| Compound | Space group | System | Method | Remark | Result | expt. |
|---|---|---|---|---|---|---|
| HfNbO4 | P-4m2 | neutral hafnium antisite on the niobium site, vs. pure elements, 24 atoms/cell | SevenNet-l3i5 (machine-learned potential) | - | defect formation enthalpy ΔH_f -3.58 eV | - |
| Li3PS4 (100) surface | I-42m | 8.4 Å thick | HSE06@PBE | - | calculated min. direct gap 3.046 eV | - |
| ordered GaP0.5As0.5 (100) surface | C2/m | 19.7 Å thick | PBE+D3 | - | ionization energy 4.54 eV | - |
| Ga2AlPAs2 (11-20) surface | P3m1 | 4.0 Å thick | LDA | - | CBM depth below vacuum 3.84 eV | - |
| ordered Mg0.6Zn0.4O | R-3m | neutral zinc monovacancy, vs. pure elements, 40 atoms/cell | LDA | doubtful: it includes the strain energy of another functional's geometry | defect formation enthalpy ΔH_f 6.44 eV | - |
| ordered In0.25Ga0.75N | Amm2 | neutral hydrogen in an interstitial position, -0.5% biaxial strain in the (010) plane (cubic {110}), 32-atom supercell, referenced to the pure elements | PBE+D3 | doubtful: it includes the strain energy of another functional's geometry | defect formation enthalpy ΔH_f 1.52 eV | - |
| CuAl4 | Immm | (001) surface, 7.0 Å film | r²SCAN | doubtful: it includes the strain energy of another functional's geometry | specific surface energy 0.98 J m-2 | - |
| Ru4PdNi3Si4 | Pm | neutral silicon monovacancy (next to 6 Ni, 1 Pd and 2 Ru), vs. pure elements, 24 atoms/cell | SCAN | doubtful: it includes the strain energy of another functional's geometry | defect formation enthalpy ΔH_f 3.73 eV | - |
| Sc3InGa2N6 | C2/m | - | PBEsol | - | average volume per atom 10.8 Å^3/atom | - |
| ordered Si0.125Ge0.875 | P-43m | - | PBEsol | - | calculated energy band gap 0.17 eV | - |
| Co2Al5 | C2/m | (100) surface, 8.4 Å film | WC | - | electron work function 4.19 eV | - |
| monoclinic GaAlO3 | - | - | PBE | - | calculated min. direct gap 3.063 eV | GaAlO3 (alloy, R-3c): band gap = 6.45 eV (film, XPS energy-loss onset) |
| Cu2CdSnTe2S2 | Fmm2 | - | PBEsol | - | alloy formation enthalpy from the I-42m parent compounds Cu2CdSnTe4 and Cu2CdSnS4 43.92 meV per atom | - |
| GeSi2N4 | I-42d | - | PBE | - | average volume per atom 10.4 Å^3/atom | - |
| WMoC | P2_1/c | - | r²SCAN+rVV10 | - | mean density of states in a window of roughly ±0.4 eV centred on E_F 0.507 states/eV per atom | - |
| ordered Al0.5Ga0.5P (001) surface | Pmmn | 14.4 Å thick | PET-OMAD-S (machine-learned potential) | - | specific surface energy 0.75 J m-2 | - |
| ZrS3 | P21/m | - | PBE+D3(BJ) | doubtful | static relative permittivity 11.2 | - |
| monoclinic LaTaO4 | - | - | r²SCAN | - | calculated width of the largest electronic gap close to E_F 3.940 eV; calculated HOMO-LUMO gap 3.940 eV | - |
| ordered GaP0.2As0.4Sb0.4 (100) surface | Imm2 | 6.3 Å thick | BLYP | - | CBM depth below vacuum 4.08 eV | - |
| zinc-blende ScN (110) surface | - | 6.8 Å thick | HSE06 | - | ionization energy 4.20 eV | - |
| ordered Si2.5Ge1.5C (100) surface | I-4m2 | 5.4 Å thick | LDA | doubtful: it includes the strain energy of another functional's geometry | specific surface energy 1.25 J m-2 | - |
| HfTa2C3 | I4/mmm | zirconium-for-hafnium substitution, with 20% zirconium | TPSS | - | mean density of states in a window of roughly ±0.4 eV centred on E_F 0.293 states/eV per atom | - |
| Mg2PCl | P-6m2 | (11-20) surface, 6.7 Å film | HSE06@PBE | - | ionization energy 5.38 eV | - |
| TaTi (110) surface | Pm-3m | 4.6 Å thick | PBE | - | average nearest-neighbor distance 2.611 angstrom; z_max − z_min of the slab's atomic positions 2.372 angstrom; minimum interatomic distance 2.611 angstrom | - |